Calculated properties

Crystal; Symmetry; Case; experiment; Method; Remark; Result
titanium dioxide; P3_121; P substituting for O (PO), site fraction 1/18; undoped TiO2 (anatase, I41/amd): band gap 3.2 eV; LDA; -; "calculated widest gap near the Fermi level 0.943 eV; calculated gap between filled and empty levels 0.420 eV"
HfTaN2; P-6m2; -; -; LDA; -; "density of states within about 0.2 eV of the Fermi level 0.311 states/eV per atom; mean Fermi velocity 5.059 10⁵ m/s"
TiZn; -; (110) film, about 9 Å thick; -; GGA-PBE; -; calculated band gap 0.0 eV
Cd2Zn2S3Se; P3m1; neutral Se vacancy (next to 4 Cd), 48-atom cell; -; HSE06+D3(BJ); -; "calculated widest gap near the Fermi level 2.123 eV; calculated gap between filled and empty levels 2.123 eV"
W2SSe3; P3m1; Br substituting for Se (BrSe) (site 3 of 3), doped with 8.33% bromine; -; PBE+D3(BJ); -; "lattice constant a 3.235 Å; lattice constant c 12.75 Å; mean distance from the doped site to its 3 nearest neighbours 2.629 Å; change in volume per atom 0.490 %"
MgZn2S3; P3m1; (11-20) surface plane, d_slab = 5.8 Å; -; HSE06; -; electron affinity 3.0 eV
hafnium ditelluride; P-3m1; neutral Te vacancy defect (VTe), 27 atoms per supercell; -; PBE+D3(BJ); -; "mean outward shift of the defect site's first shell of neighbours 0.280 Å; largest shift of a host atom 0.284 Å"
wurtzite magnesium telluride; P6_3mc; (10-10) surface plane, d_slab = 15.8 Å; -; PBEsol+D3; doubtful: it includes the strain energy of another functional's geometry; surface energy 0.4 J/m²
Cd2SeS; P-4m2; -; -; B3LYP; doubtful: it includes the strain energy of another functional's geometry; energy of mixing from CdSe and CdS in the F-43m structure 6.181 meV/atom
tetragonal BaNi2As2; I4/mmm; (100) surface, 4.1 Å film; -; GGA-PBEsol; -; density of states within about 0.2 eV of the Fermi level 0.641 states/eV per atom
NbSSe; P-3m1; sheet, 1 layer; -; PET-MAD-S 1.6 (machine-learned potential); doubtful: it includes the strain energy of another functional's geometry; energy of formation -1.1 eV per atom
Sn2SSe3; P3m1; Bi substituting for Sn (BiSn) (next to 6 Se), doped with 12.5% bismuth; -; PBE+D3(BJ); doubtful: the moment doesn't fit the electron count, so bands are partly filled on this k-mesh; "net spin moment of the cell 0.539 μB; largest spin moment on one atom 0.043 μB"
Bi2OSe2; P4/nmm; -; -; GGA-PBE; doubtful: it includes the strain energy of another functional's geometry; energy of formation -0.6 eV per atom
Zr2SnSiO8; I-4m2; (100) surface plane, d_slab = 10.2 Å; -; rigid-ion Morse (force field); -; surface energy 1.3 J/m²
infinite-layer SrFeO2; P4/mmm; -; ordered moment 3.6 μB (for Fe, 10 K, neutron powder diffraction); revPBE; -; "density of states within about 0.4 eV of the Fermi level 0.473 states/eV per atom; spin polarisation near the Fermi level -67.04 %; largest spin moment on one atom 2.881 μB"
MoGe2; Pnma; (001) surface, 17.1 Å film; -; GGA-PBEsol; -; density of states within about 0.2 eV of the Fermi level 0.308 states/eV per atom
copper gallium oxide; R3m; -; -; rev-vdW-DF2; -; energy of formation -1.2 eV per atom
akimotoite (magnesium metasilicate); -; -; formation enthalpy -1509 kJ/mol (akimotoite, 298 K); PBE+D3(BJ); doubtful: it includes the strain energy of another functional's geometry; energy of formation -2.8 eV per atom
rock-salt cesium chloride; -; (110) surface plane, d_slab = 4.9 Å; -; HSE06; -; electron affinity 1.1 eV
Bi3SbSeTe5; P1; Ti substituting for Bi (TiBi) (next to 1 Se and 5 Te), site fraction 1/9; -; SevenNet-0+D3(BJ) (machine-learned potential); -; substitution energy -1.3 eV
CoNiGeSi; Pmc21; (010) surface, 5.8 Å film; -; GGA-PBE; -; density of states within about 0.2 eV of the Fermi level 0.447 states/eV per atom
LiMg2Pt; Fm-3m; neutral Li vacancy defect (VLi), 32-atom cell, μi = μi(pure element); -; optB88-vdW; doubtful: it includes the strain energy of another functional's geometry; defect formation energy 0.3 eV
Ba2LaSbO6; C2/m; (010) surface plane, d_slab = 12.1 Å; -; PBE+D3(BJ); -; electron affinity 2.3 eV
Ti3MoRuCo; P4mm; at a (001) biaxial strain of +0.5%; -; revPBE; -; "density of states within about 0.4 eV of the Fermi level 0.792 states/eV per atom; spin polarisation near the Fermi level 2.03 %; largest spin moment on one atom 0.644 μB"